Computed values

Compound & Space group & experiment & Theory & Result \\
\hline
Sc2RhAu & P4/mmm & - & DFT (LDA) & cell volume per atom 17.1 Å3/atom \\
AgTeS & P1 & - & DFT (PBEsol) & E_form 0.05 eV atom⁻¹ \\
Mg2PbSiAs4 & I-4 & - & HISS & cell volume per atom 25.8 Å3/atom \\
TiO2 & Pnma & volume 11.43 Å³/atom (diffraction) & PET-OMat-S+D3(BJ) (machine-learned potential) & cell volume per atom 9.8 Å3/atom \\